With MACE-MPA-0 (machine-learned potential), we obtain for trigonal La<sub>2</sub>YLuO<sub>6</sub> (P3m1) (+0.5% uniaxial strain along [0001]) a volume per atom of 15.0 A^3/atom.
Calculations on rock-salt HfC (Fm-3m) (-1.5% biaxial strain in the (110) plane) with r2SCAN meta-GGA yield a volume per atom of 12.2 A^3/atom.
With MACE-MPA-0 (machine-learned potential), we obtain for cubic Li<sub>5</sub>BiO (F-43m) a volume per atom of 17.7 A^3/atom.
With MACE-MPA-0 (machine-learned potential), we obtain for orthorhombic Ti<sub>3</sub>NbSi<sub>2</sub>Ge<sub>2</sub> (Pmmm) (at 16 GPa) a volume per atom of 14.3 A^3/atom.
Calculations on NaBiO2 (P4mm) with SevenNet-l3i5 (machine-learned potential) (remark: doubtful: it relaxed to a cell whose proportions differ from the given one's by over 8%) yield a volume per atom of 16.9 A^3/atom. In experiments on NaBiO2 (C2/c), the volume is 15.60 Å³/atom (diffraction).
Calculations on AlPd$_3$Zr$_2$Cl$_2$ (I-4m2, tetragonal) (under an applied pressure of 0.5 GPa) with PBE+D3(BJ) yield a volume per atom of 19.7 A^3/atom.
Calculations on Cu3S2Se (P-6m2) (+1.2% uniaxial strain along [0001]) with DFT-LDA yield a volume per atom of 17.2 A^3/atom.
Calculations on cubic Mg<sub>3</sub>GaN (Pm-3m) with DFT (PBE) yield a volume per atom of 16.2 A^3/atom.
With EAM (force field), we obtain for TaMo (Cmmm) (+0.75% biaxial strain in the (100) plane) a volume per atom of 16.8 A^3/atom.
Calculations on rhombohedral Sc<sub>2</sub>BiAlO<sub>6</sub> (R3) (+1% uniaxial strain along [0001]) with WC yield a volume per atom of 12.0 A^3/atom.
Calculations on HfZrNb2N4 (P2/m) with PET-OMat-S (machine-learned potential) yield a volume per atom of 11.4 A^3/atom.
With r2SCAN meta-GGA, we obtain for GeSb2Se2Te2 (Imm2) a volume per atom of 30.2 A^3/atom.
Calculations on C15 ZrCo<sub>2</sub> (Fd-3m) with DFT (PBEsol) yield a volume per atom of 13.1 A^3/atom. When it is measured, the volume is 13.89 Å³/atom (diffraction).
With SevenNet-0 (machine-learned potential), we obtain for orthorhombic ZrO<sub>2</sub> (Pca2<sub>1</sub>) a volume per atom of 11.8 A^3/atom. Measurements on it find a volume of 11.28 Å³/atom (diffraction).
With DFT (PBE), we obtain for L10 NiFe (P4/mmm) (+0.5% biaxial strain in the (001) plane) a volume per atom of 11.4 A^3/atom. As measured, unstrained NiFe (P4/mmm) has a volume of 11.49 Å³/atom (diffraction).
Calculations on LiSbCl₂I₂ (P3m1, trigonal) (at 3 GPa) with PBE+D4 yield a volume per atom of 25.2 A^3/atom.
With DFT (PBE), we obtain for tetragonal ordered HgCaAs<sub>0.5</sub>Sb<sub>0.5</sub> (P4mm) a volume per atom of 31.9 A^3/atom.
With DFT (PBE), we obtain for AuCd2 (Fm-3m) a volume per atom of 23.7 A^3/atom.
With MACE-MPA-0 (machine-learned potential), we obtain for orthorhombic MgZn<sub>2</sub>O<sub>3</sub> (Imm2) (at 5 GPa) a volume per atom of 11.9 A^3/atom.
With DFT (PBEsol), we obtain for SrPt2BiP (I4mm) a volume per atom of 21.6 A^3/atom.
Calculations on L12-ordered PtFe<sub>3</sub> with EAM (force field) yield a volume per atom of 11.9 A^3/atom. When it is measured, the volume is 12.97 Å³/atom (diffraction).
With PBE+D3(BJ), we obtain for beta-CuI (P-3m1) a volume per atom of 25.8 A^3/atom. As measured, CuI (F-43m) has a volume of 27.74 Å³/atom (diffraction).
With DFT (PBEsol), we obtain for tetragonal CdTi<sub>4</sub>P<sub>4</sub>S (I4/mmm) (at 16 GPa) a volume per atom of 16.1 A^3/atom.
With MACE-MPA-0 (machine-learned potential), we obtain for orthorhombic ordered Cd<sub>0.75</sub>Hg<sub>0.25</sub>S<sub>0.5</sub>Se<sub>0.5</sub> (Pmm2) (+1.5% biaxial strain in the (100) plane) a volume per atom of 28.9 A^3/atom.